DFT results

| Compound | Space group | Case | measured | Theory | Remark | Result |
|---|---|---|---|---|---|---|
| CdZn2Se3 | Cc | - | - | G0W0@r2SCAN (with r2SCAN's spin-orbit coupling added) | - | calculated lowest direct energy gap at the G0W0 level including spin–orbit interaction 2.18 eV; calculated E_g,dir − E_g (G0W0+SOC) 0.00 eV |
| InNbO4 | #12 | - | InNbO4 (P2/c): volume 11.96 Å³/atom (diffraction) | HSE06 hybrid DFT | - | average volume per atom 14.2 Å³ per atom |
| Cu2ZnSiTe2Se2 | #5 | Se-site As | - | r2SCAN, against HSE06's band edges | - | acceptor ionization energy ΔE_A from the valence band edge 0.16 eV; deepest defect energy level (above the VBM or below the CBM, whichever is closer) 0.16 eV |
| BiCd2AlO6 | #146 | - | - | r2SCAN+rVV10 | - | net spin moment 0.00 μ_B/atom |
| ordered AgTa1.75Nb0.25F12 | #1 | (001) slab | - | r2SCAN+D4 | - | surface energy σ 0.15 J m-2 |
| GaN | - | (10-10) slab, atoms: as cut | electron affinity 4.06 eV ((10-10) face, scanning tunnelling spectroscopy in vacuum); GaN (P63mc): ionisation energy 7.5 eV (p-type; sum of electron affinity and band gap) | band alignment in G0W0 (on r2SCAN's bands) | - | quasiparticle ionisation energy (IE) from G_0W_0 6.86 eV; EA (G0W0) 3.31 eV |
| CuGePS | #29 | - | - | HSE06 hybrid DFT | - | E_f -0.30 eV per atom |
| Mg5ZnO6 | #12 | interstitial Zn | - | the study of a defect in DD-RSH-CAM (on r2SCAN's structures) | - | donor ionisation energy E_C − E_D calculated with DD-RSH-CAM 1.47 eV; DD-RSH-CAM energy separation between the deepest defect level and the nearer of the VBM and CBM 2.22 eV |
| NdCu3S3 | #162 | - | - | r2SCAN meta-GGA | - | calculated density 5.59 g/cm³; energy relative to competing phases 21 meV per atom |
| Zn2TaN3 | #36 | - | - | r2SCAN meta-GGA | - | average volume per atom 12.6 Å³ per atom |
| ordered Mg0.75Zn0.25Se | #215 | start: r²SCAN | - | GW (G0W0@r2SCAN) | - | calculated band gap E_g 4.04 eV |
| Cu17Ag23 | #1 | - | - | r2SCAN meta-GGA | - | calculated density 9.92 g/cm³; energy relative to competing phases 111 meV per atom; E_coh 3.19 eV per atom; D(E_F) 0.26 per eV per atom |
| TiTa3N4 | #221 | - | - | r2SCAN meta-GGA | - | E_f -1.24 eV per atom |
| titanite (CaTiSiO5) | #15 | (100) slab | - | r2SCAN meta-GGA | - | surface energy σ 0.79 J m-2 |
| Pr2Pt5Cu5 | #47 | - | - | r2SCAN meta-GGA | - | E_f -0.65 eV per atom |
| CaGe2O5 | #2 | element: Ca, temperature: 1000, vacancies: 2 | - | PET-MAD, by classical dynamics | an upper limit | log10 of the Ca tracer diffusion coefficient (or its upper bound) at 1000 K with 2% Ca vacancies, from MD with a universal interatomic potential -7.44 cm²/s; log₁₀ Ca-ion conductivity (or upper bound) at 1000 K with 2% Ca vacancies from MD with a universal interatomic potential -2.55 S/cm |
| (NH3OH)2C4O4N10·H2O | #2 | - | - | derived from HSE06, and from the study of self-trapping (r2SCAN+rVV10, with the carrier's self-interaction removed), with any spin-orbit correction | - | calculated band gap (including any spin-orbit correction) minus the self-trapped hole level depth 0.95 eV |
| hexagonal perovskite Ba5Nb4O15 | - | - | - | r2SCAN meta-GGA | - | elongation of the Wulff shape 1; Wulff shape flatness 1.29; average surface energy γ_avg of the Wulff particle 0.86 J m-2; formation energy at a particle size of 5 nm -3.112 eV per atom; sphericity of the equilibrium crystal shape 0.94 |
| Er4OsBr4 | C2/c | - | - | r2SCAN meta-GGA | - | elastic shear modulus 21 GPa; elastic modulus (E) 54 GPa |
| BaGe2P2 | P42mc | - | density 4.6 g/cm³ (single crystal, measured density) | r2SCAN meta-GGA | - | calculated density 4.56 g/cm³; energy relative to competing phases -21 meV per atom; E_coh 3.94 eV per atom |
| CdGaPS | #160 | - | - | r2SCANh | - | calculated E_g (direct) 2.24 eV; calculated band gap including spin-orbit coupling 2.22 eV; calculated density 4.55 g/cm³; energy relative to competing phases 41 meV per atom |
| TiNbOs | #63 | - | - | r2SCAN meta-GGA | - | elastic shear modulus 118 GPa; elastic modulus (E) 302 GPa |
| Zr3Fe4Si4 | Immm | (121) surface | - | RPBE | - | adsorption energy of atomic hydrogen at the GGA-RPBE level -0.896 eV |
| ilmenite-type CaSnO3 | - | - | - | r2SCAN meta-GGA | - | r2SCAN high-frequency relative permittivity 3.58 |